Ca3VCAs2 in P-6m2
functional: r²SCAN
volume per atom: 22.5 A^3/atom

Zr2HfO6 in P-3m1, under 2.5 GPa
functional: r²SCAN
CBM effective mass: 0.95 mₑ

PdAu in R-3m, +2.25% biaxial strain in the (0001) plane, other dimensions held
functional: PBEsol
electronic DOS in a window of about ±0.2 eV centered on the Fermi energy: 0.676 states/eV per atom
mean Fermi velocity ⟨v_F⟩: 4.880 10⁵ m/s
elastic strain energy: 18.88 meV/atom
average in-plane stress (σ_xx + σ_yy)/2 (tensile > 0): 8.040 GPa

MnAlO3 in P-1
functional: PBE
largest on-site spin moment: 3.529 μ_B

Ta2Nb5C7 in C2/m
functional: PBE
electronic DOS in a window of about ±0.4 eV centered on the Fermi energy: 0.352 states/eV per atom

Zn4S3Se in P3m1, -2% uniaxial strain along [11-20]
functional: PBEsol
average transverse strain: 0.589 %

TiO2 in P3221, +2.4% biaxial strain in the (11-20) plane, other dimensions held
functional: PET-OMAD-S (machine-learned potential)
elastic strain energy: 11.60 meV/atom
average in-plane stress (σ_xx + σ_yy)/2 (tensile > 0): 3.876 GPa

IrCoNi2Si4 in Pm
functional: MACE-MPA-0 (machine-learned potential)
lowest optical phonon frequency at Γ (imaginary shown as negative): 107.3 cm⁻¹

MoTe2, 2D sheet, uniaxially strained by +1.2% along a shortest lattice vector
functional: PBE
electron affinity χ: 3.84 eV

hcp Ru in P63/mmc
functional: PET-OMAD-S (machine-learned potential)
lowest optical phonon frequency at Γ (imaginary shown as negative): 207.0 cm⁻¹

ScAl2N3 in P3m1
functional: CHGNet 0.3.0+D3(BJ) (machine-learned potential)
volume per atom: 11.6 A^3/atom

Ti2NiCN2 in P3m1
functional: MACE-MPA-0 (machine-learned potential)
formation energy per atom: -0.80 eV atom⁻¹

HfNbSe4, 2D sheet
functional: PBEsol
unit-cell parameter a: 3.550 Å
lattice parameter b: 6.174 Å
mean nearest-neighbor separation: 2.607 Å
thickness d from the bottommost to the topmost atom: 3.269 Å

CaSrNb2O6 in P4/mmm
functional: PBEsol
volume per atom: 12.8 A^3/atom

Zn2SeTe in R3m, -3% biaxial strain parallel to (0001)
functional: Stillinger-Weber (force field)
volume per atom: 24.8 A^3/atom

InAlO3 in P6_3/mmc
functional: PET-OMAD-S (machine-learned potential)
volume per atom: 10.9 A^3/atom

w-AlN, uniaxially strained by +2.4% along [11-20], zero transverse strain
functional: MEAM (force field)
elastic strain energy: 5.560 meV/atom
uniaxial stress (tension positive): 6.662 GPa

FeCoNi in I4mm, under 4 GPa
functional: PBE
electronic density of states at the Fermi level N(E_F): 1.245 states/eV per atom
mean Fermi velocity ⟨v_F⟩: 2.433 10⁵ m/s
electron spin polarization in an energy window around E_F: -71.88 %
largest on-site spin moment: 2.570 μ_B

CdSnO2 in P4/nmm, at 6 GPa
functional: SCAN
electronic DOS in a window of about ±0.2 eV centered on the Fermi energy: 0.170 states/eV per atom

Hf2Ti7 in Amm2, +1% uniaxial strain parallel to [100]
functional: AM05
volume per atom: 17.7 A^3/atom

ZrN in P6_3/mmc, +0.5% uniaxial strain parallel to [0001]
functional: SevenNet-0 (machine-learned potential)
remark: without LO-TO splitting
maximum zone-center phonon frequency (no LO-TO splitting): 373 cm⁻¹

Mg2NiCd2Zn in F222, +1% uniaxial strain parallel to [100]
functional: vdW-DF2
volume per atom: 19.4 A^3/atom

calcite-type ScBO3 in R-3c
functional: PBE
incompressibility: 160 GPa
experiment: bulk modulus 166 GPa (synchrotron powder XRD in a diamond anvil cell at room temperature)

Ta3Ge4Si2 in C222, +2% uniaxial strain along [001], other dimensions held
functional: PBEsol
calculated VBM–CBM gap: 0.00 eV

Mn2ZrTiO6 in R3, +1.5% biaxial strain parallel to (0001)
functional: LDA
strain component in the direction normal to (0001): -1.552 %

Hg2STe in P3m1, +2% biaxial strain in (0001), no Poisson relaxation
functional: r²SCANh
remark: doubtful: the k-mesh, or the interpolation on it, may be too coarse
calculated VBM–CBM gap: 0.27 eV

α-quartz SiO2 in P3121, +1% uniaxial strain along [0001]
functional: PBEsol
unit-cell parameter a: 4.953 Å
c lattice constant: 5.507 Å
density: 2.558 g/cm^3
mean nearest-neighbor separation: 1.621 Å
shortest Si–neighbor distance in the first coordination shell: 1.621 Å
maximum first-shell bond length around silicon: 1.625 Å
experiment: unstrained SiO2 (α quartz, P3121): a = 4.9, c = 5.39 Å (298 K); unstrained SiO2 (α-quartz (low quartz), P3121): density 2.65 g/cm³

GaAlN2 in Cm, ordered, space group Cm, 56% unlike pairs
functional: SevenNet-l3i5 (machine-learned potential)
formation energy per atom: -0.98 eV atom⁻¹

A15 V3Si in Pm-3n, +1.5% biaxial strain in (001), no Poisson relaxation
functional: PBEsol
calculated VBM–CBM gap: 0.00 eV
experiment: unstrained V3Si (Pm-3n): band gap 0 eV (a metal, no gap)

Na2Nb2O3S3 in R3
functional: r²SCAN+D3(BJ)
CBM effective mass: 0.99 mₑ

Mg2YCAs in P4mm
functional: r²SCAN
formation energy per atom: -0.65 eV atom⁻¹

B20 MnSi, +1.6% uniaxial strain parallel to [111]
functional: PET-OMat-S (machine-learned potential)
volume per atom: 11.7 A^3/atom
experiment: unstrained MnSi (P213): volume 11.84 Å³/atom (diffraction)